Calculated properties

When Ti2TcCu [Fm-3m, no. 225] is calculated with r2SCAN+rVV10, the density is 7.43 g/cm³, the cohesive energy is 5.49 eV/atom and the states at Fermi level is 0.974 per eV per atom. When shcherbinaite (V2O5) is calculated with DD-r2SCANH, the excess of the least direct gap over the band gap by DD-r2SCANH is 0.35 eV. When NaRhSeS [P3m1, no. 156] (temperature: 300) is calculated with DFT-PBEsol, the lattice thermal conductivity in its best direction at 300 K by the Boltzmann equation in PBEsol is 12.02 W/(m K), the lattice thermal conductivity in PBEsol at 300 K in the worst direction is 1.83 W/(m K), the ratio of the lattice thermal conductivity in PBEsol at 300 K in the best direction to that in the worst is 6.6, the mean lattice thermal conductivity with one isotope of each element at 300 K by the Boltzmann equation in PBEsol is 8.76 W/(m K), the mean width of the phonons, as a share of their frequency, at 300 K by the Boltzmann equation in PBEsol is 1.4 % and the free path beyond which half of the heat is carried at 300 K by the Boltzmann equation in PBEsol is 36.1 nm. We ran DFT-HSE06 on LiGe2N3 [Cmc21, no. 36] and found that its calculated band gap is 4.41 eV. Experiment gives it a band gap of 4.16 eV. We ran r2SCAN+rVV10 on ZrSn2 [Fddd] and found that its share of sunlight that a flat surface absorbs is 43 % and its plasmonic quality −ε1/ε2 at 800 nm is 0.00. We ran r2SCAN+rVV10 on InAlS3 [P61, no. 169] and found that its energy of formation is -1.01 eV/atom. We ran DFT-r2SCAN on Cs2Rh2AuBi2 [I4/mmm, no. 139] and found that its density is 8.03 g/cm³, its energy above competing phases is 35 meV/atom, its cohesive energy is 3.23 eV/atom and its states at Fermi level is 0.24 per eV per atom. We ran r2SCAN+U+rVV10 on MnBr2 [Pnnm, no. 58] and found that its largest atomic moment is 4.54 μB, its magnetisation is 0.00 T and its lead of parallel spins over the best other order is -28 meV per magnetic atom. Experiment gives MnBr2 (trigonal, P-3m1) an ordered moment of 5 μB (for Mn, 1.35 K). We ran DFT-r2SCAN on Na2HgF4 [Fd-3m, no. 227] and found that its net moment is 0.00 μB/atom. When Mg(N3)2 [C2/m, no. 12] is calculated with r2SCAN+rVV10, the density is 2.04 g/cm³ and the cohesive energy is 4.33 eV/atom. When WMoSe4 [P-6m2] is calculated with DFT-r2SCAN (remark: or more), the electron mass in the heaviest direction is 50 mₑ. We ran rev-vdW-DF2 on Li4H3 [R-3m, no. 166] and found that its density is 0.76 g/cm³, its energy above competing phases is 26 meV/atom and its states at Fermi level is 0.08 per eV per atom. When MgZn2-type ZrRu2 is calculated with DFT (LDA), the depth of absorption at 30.4 nm by TDDFT is 13.1 nm, the depth of absorption at 58.4 nm by TDDFT is 6.8 nm, the reflectance at 30.4 nm by TDDFT is 1.67 % and the reflectance at 58.4 nm by TDDFT is 20.6 %. When Ca4MgRh6Sb6 [Im-3m, no. 229] is calculated with DFT-r2SCAN, the net moment is 0.00 μB/atom. We ran r2SCAN+rVV10, for the best-conducting or the mean polarisation on In9Ta4F24 [P-1, no. 2] (wavelength: 633, thickness: 10) and found that its energy of the lowest plasmon for the best-conducting or the mean polarisation is 3.76 eV. When LiBaP [P4/nmm] is calculated with DFT-r2SCAN, the net moment is 0.00 μB/atom.